Calculated properties

DFT-LDA gives Sn9Si (space group R3m) a bulk modulus B of 49 GPa.

PET-MAD-S 1.6 (machine-learned potential) gives Mg4CdZnSe6 (space group P2/m) a bulk modulus B of 67 GPa.

GGA-PBEsol predicts that VAu3Cu2 (space group P4/mmm) (remark: not the ground state; doubtful) has a bulk modulus B of 179 GPa.

GGA-PBEsol gives Sc2TeSe3 (space group P-4m2) a bulk modulus B of 81 GPa.

PET-OMAD-S (machine-learned potential) predicts that TaP2 (space group P-1) has a bulk modulus B of 161 GPa.

PET-OMAD-S (machine-learned potential) gives Au4SnSb (space group C2/m) a bulk modulus B of 102 GPa.

GGA-PBEsol gives SrGeS2 (space group R-3m) a bulk modulus B of 62 GPa.

GGA-PBEsol gives BaCa3Se4 (space group Cmmm) a bulk modulus B of 48 GPa.

GFN1-xTB (tight binding) gives InB3N4 (space group P-43m) a bulk modulus B of 249 GPa.

PET-OMAD-S (machine-learned potential) gives TiSi3O8 (space group Pmmm) a bulk modulus B of 268 GPa.

GGA-PBEsol predicts that Sc2Au3Ag (space group P4mm) has a bulk modulus B of 129 GPa.

GGA-PBEsol gives Li2MgHgSb2 (space group P-4m2) a bulk modulus B of 41 GPa.

GGA-PBEsol predicts that Ti4S7Te (space group R3m) has a bulk modulus B of 51 GPa.

GGA-PBEsol predicts that Ti6Ga2As (space group P-62m) has a bulk modulus B of 137 GPa.

r²SCAN gives GaVO4 (space group Cmcm) a bulk modulus B of 112 GPa.

GGA-PBEsol gives Pt3Mg2Cu (space group P-3m1) a bulk modulus B of 161 GPa.

r²SCAN gives WPd2 (space group Immm) a bulk modulus B of 262 GPa.

HSE06+D3(BJ) predicts that InGeTe3 (space group R-3) has a bulk modulus B of 34 GPa.

Experiment gives BaSi2 (Pnma) a bulk modulus of 27.9 GPa. GGA-PBEsol gives trigonal BaSi2 (space group P-3m1) a bulk modulus B of 57 GPa.

GGA-PBEsol predicts that Lu6N3S2O (space group C2/m) has a bulk modulus B of 149 GPa.

PET-OMat-S (machine-learned potential) predicts that Ca2Cu2In (space group Immm) has a bulk modulus B of 47 GPa.

MACE-MPA-0 (machine-learned potential) predicts that Y2AgGa (space group Amm2) has a bulk modulus B of 53 GPa.

PET-OMat-S (machine-learned potential) gives Rb2AuCl (space group R3m) a bulk modulus B of 11 GPa.

PET-OMat-S (machine-learned potential) predicts that BeOsPb (space group I4mm) has a bulk modulus B of 105 GPa.